Simulation summary

| Compound | Space group | Case | observed | Method | Remark | Result |
|---|---|---|---|---|---|---|
| AgAl₅ | P2/m | - | - | DFT-PBE | - | mean atomic volume 16.8 Å³ per atom |
| ordered Na₀.₅Li₀.₅H | P4/mmm | - | - | PBE0@PBE | - | computed bandgap energy 5.36 eV |
| cubic TiC | - | -0.8% equibiaxial strain in (110) | - | MEAM (force field) | - | energy relative to the unstrained structure 2.145 meV per atom; mean in-plane stress σ∥ (positive = tensile) -4.011 GPa |
| ZrHfN2 | P-6m2 | - | - | DFT (r2SCAN) | - | density of states N(E) averaged over approximately EF ± 0.2 eV 0.256 states/eV per atom; shear modulus (VRH average) 158.6 GPa; modulus of elasticity (Hill average) 397.1 GPa; elastic stiffness constant C11 522.9 GPa; elastic stiffness constant C12 151.3 GPa; elastic stiffness constant C13 123.6 GPa |
| half-Heusler TiNiSi | - | under an applied pressure of 5 GPa | - | GW (G0W0 from PBE) | - | computed Eg^dir 2.112 eV |
| cubic Laves phase SrIr₂ | - | - | - | DFT-PBEsol | - | density of states N(E) averaged over approximately EF ± 0.2 eV 1.017 states/eV per atom; shear modulus (VRH average) 58.26 GPa; modulus of elasticity (Hill average) 156.7 GPa; elastic stiffness constant C11 234.2 GPa; elastic stiffness constant C12 135.0 GPa; elastic stiffness constant C44 64.86 GPa |
| Ga₂NP | P4̄m2 | - | - | PET-OMAD-S (machine-learned potential) | - | mean atomic volume 15.4 Å³ per atom |
| δ-Ni₂Al₃ | P3̄m1 | - | - | DFT (r2SCAN) | - | (ρλ)_c 20.89 10⁻¹⁶ Ω m² |
| GaInBP₃ | P3m1 | - | - | DFT-PBEsol | doubtful: the gap is so narrow that the bands may be inverted | conduction-band effective mass 0.14 m_e |
| InAlP2 | P3m1 | - | In0.5Al0.5P (zincblende random alloy, F-43m): smallest direct gap 2.6 eV (film, low-temperature optical absorption) | PBE0@PBE | - | computed Eg^dir 3.059 eV |
| β-LiAl | Fd-3m | -1% biaxial strain in the (001) plane | unstrained LiAl (Fd-3m): resistivity 27 μΩ cm (295 K); unstrained LiAl (NaTl type, Fd-3m): resistivity 10 μΩ cm (approximate value) | DFT (r2SCAN) | - | phonon resistivity ρph perpendicular to c at room temperature 38.37 μΩ cm; phonon-limited electrical resistivity ρc at room temperature 32.64 μΩ cm; EPC constant λ 0.211; electron mean free path λ (300 K) 15.82 nm |
| Sc₂InN₃ | P3̄m1 | - | - | DFT (LDA) | - | computed bandgap energy 0.93 eV |
| Rb₂PbCl₆ | Fm3̄m | - | - | rSCAN | - | computed bandgap energy 1.58 eV |
| NaNbSe2 | P63/mmc | - | - | GW (G0W0 from PBE) | - | computed Eg^dir 1.597 eV |
| K₂S | Fm3̄m | - | - | HSE06@PBE | - | computed bandgap energy 3.36 eV |
| Sr₄TeO₃ | Pm3̄m | - | - | DFT-PBE | doubtful: the cell and its end members may not have kept one structure | SrO–SrTe mixing energy (Fm3̄m endmembers as reference) 567.7 meV per atom |